Calculated properties

trigonal In2NP (No. 156)
functional: DFT (PBEsol)
remark: without LO-TO splitting
highest-frequency Γ mode without LO–TO splitting: 487 cm⁻¹

tetragonal IrO6W (No. 123)
functional: DFT (LDA)
average DOS within approximately ±0.2 eV of the Fermi level: 0.400 states/eV per atom

chalcopyrite cadmium silicon diarsenide
functional: AM05
V/N: 24.2 A^3/atom

tetragonal Fe2O6Sr3 (No. 139)
functional: PET-OMat-S (machine-learned potential)
V/N: 14.4 A^3/atom

trigonal ordered MoS0.25Se1.25Te0.5 (No. 156), P3m1 atomic arrangement with 12% mixed pairs
functional: PBE0@PBE
calculated electronic band gap: 1.37 eV

Mo3SSe5, ultrathin sheet, ε_biax = +0.75% in plane
functional: Stillinger-Weber (force field)
elastic strain energy: 1.425 meV atom⁻¹
average in-plane stress σ_2D (+ tensile, − compressive): 0.963 N/m

orthorhombic O9SnSr3Ti2 (No. 65), +0.8% biaxial strain parallel to (001)
functional: MACE-MPA-0 (machine-learned potential)
elastic strain energy: 1.659 meV atom⁻¹
avg. in-plane stress (+ = tension): 2.558 GPa

cubic metallic silver (No. 225)
functional: DFT (PBEsol)
average DOS within approximately ±0.2 eV of the Fermi level: 0.263 states/eV per atom
average Fermi velocity: 14.19 10⁵ m/s
Hill-averaged shear modulus G_H: 34.90 GPa
polycrystalline Young's modulus (Hill): 95.40 GPa
single-crystal elastic constant C11: 143.8 GPa
single-crystal elastic constant C12: 106.8 GPa
experiment: shear modulus = 28 GPa (approximate), Young's modulus = 82.7 GPa (293 K, isotropic aggregate), C11 = 120 GPa (fcc, single crystal, 298 K), C12 = 93.4 GPa (fcc, 298 K)

monoclinic B8Fe6W7 (No. 10)
functional: DFT (PBE)
lattice constant a: 8.909 Å
unit-cell parameter b: 3.134 Å
lattice parameter c: 8.926 Å
β (conventional cell): 119.9 degrees

cubic CaCdPt2 (No. 225)
functional: optB88-vdW
formation energy: -0.61 eV atom⁻¹

TaNb2P3 (Fdd2), +1.5% shear strain between [010] and [001]
functional: DFT (r2SCAN)
calculated electronic band gap: 0.00 eV

rhombohedral Ag3Co3Sn2 (No. 160), spin-polarized, FM
functional: DFT (PBE)
average DOS within approximately ±0.2 eV of the Fermi level: 0.864 states/eV per atom
spin polarization P close to the Fermi level: -51.82 %
largest local magnetic moment (spin contribution): 1.734 μB

CaF2-type nickel disilicide
functional: DFT (r2SCAN)
V/N: 13.0 A^3/atom
experiment: volume = 13.17 Å³/atom (diffraction)

orthorhombic CoCuSi2 (No. 31)
functional: DFT (r2SCAN)
average DOS within approximately ±0.2 eV of the Fermi level: 0.376 states/eV per atom

spinel cadmium aluminum oxide, -1.6% [001] uniaxial strain
functional: DFT (PBEsol)
static relative permittivity: 9.4

cubic ordered ZnTe0.25Se0.75 (No. 215)
functional: DFT (PBEsol)
single-crystal elastic constant C44: 37.27 GPa
Poisson's ratio (Voigt–Reuss–Hill average): 0.304
aggregate compressional wave velocity V_P: 4.224 km/s
transverse acoustic velocity v_T in polycrystalline form: 2.243 km/s
Debye temperature Θ_D from the average sound velocity: 259.6 K

cubic cadmium aluminum sulfide (No. 227), same cell size and shape as CdAl2Se4
functional: DFT (PBE)
lowest Γ-point phonon frequency excluding acoustic modes (imaginary reported as negative): 78.57 cm⁻¹
average high-frequency dielectric constant: 6.926
static refractive index n(0) averaged over directions: 2.632
refractive index difference n_e − n_o: 0.000

tetragonal HfO9Sn2Sr3 (No. 123)
functional: DFT (PBE)
electron effective mass m*: 0.26 m₀

orthorhombic CSeSnZn (No. 24)
functional: PBE+D3
calculated electronic band gap: 0.00 eV

ordered SnSe0.5Te0.5, ultrathin sheet, ε_biax = +3% in plane
functional: DFT (PBE)
harmonic average of the effective mass of holes over crystal directions: 0.118 m₀
elastic strain energy: 17.52 meV atom⁻¹
average in-plane stress σ_2D (+ tensile, − compressive): 1.666 N/m

monoclinic manganese thiophosphate (No. 12), +3.6% [010]/[100] shear strain
functional: rev-vdW-DF2
magnetization M: 0.00 μB/atom

ZrSnTe4, sheet
functional: WC
average DOS within approximately ±0.2 eV of the Fermi level: 0.357 states/eV per atom

orthorhombic B4N3P (No. 25)
functional: DFT (r2SCAN)
remark: doubtful
harmonic average of the effective mass of holes over crystal directions: 0.416 m₀

Ba2AgSi3 (Fddd), -1.2% uniaxial strain along [001]
functional: DFT (PBE)
lattice constant a: 8.662 Å
unit-cell parameter b: 15.02 Å
lattice parameter c: 19.61 Å
density: 4.863 g/cm³
mean nearest-neighbor separation: 2.772 Å
d_min(Ba–first shell): 3.371 Å
experiment: Ba2AgSi3 (Fddd): a = 8.613, b = 14.927, c = 19.639 Å (on the paper's own axes)

orthorhombic sodium metaniobate (No. 38)
functional: DFT (PBEsol)
V/N: 12.4 A^3/atom
experiment: NaNbO3 (Pbcm): volume = 11.89 Å³/atom (diffraction)

wurtzite Si0.5Ge0.5
functional: GFN1-xTB (tight binding)
aggregate compressional wave velocity V_P: 5.916 km/s
transverse acoustic velocity v_T in polycrystalline form: 3.246 km/s
Debye temperature Θ_D from the average sound velocity: 377.9 K

trigonal LuO3Y (No. 156)
functional: hybrid DFT (HSE06)
calculated minimum direct band gap: 5.790 eV

orthorhombic ordered In0.875Al0.125As (No. 25), +4.5% biaxial strain parallel to (001)
functional: DFT (PBEsol)
V/N: 28.5 A^3/atom

monoclinic ordered In0.5Ga0.25Al0.25Sb (No. 8)
functional: DFT (PBE)
V/N: 33.2 A^3/atom

rhombohedral InSbSe3 (No. 160), same cell size and shape as BiSbSe3
functional: PBE+D3(BJ)
lowest Γ-point phonon frequency excluding acoustic modes (imaginary reported as negative): 40.13 cm⁻¹

tetragonal Al2CoIr (No. 123)
functional: DFT (PBE)
V/N: 12.7 A^3/atom

tetragonal As2In4NP (No. 82)
functional: MACE-MPA-0+D3(BJ) (machine-learned potential)
Hill-averaged shear modulus G_H: 26.23 GPa
polycrystalline Young's modulus (Hill): 70.42 GPa
single-crystal elastic constant C11: 95.41 GPa
single-crystal elastic constant C12: 63.69 GPa
single-crystal elastic constant C13: 63.49 GPa
single-crystal elastic constant C33: 98.44 GPa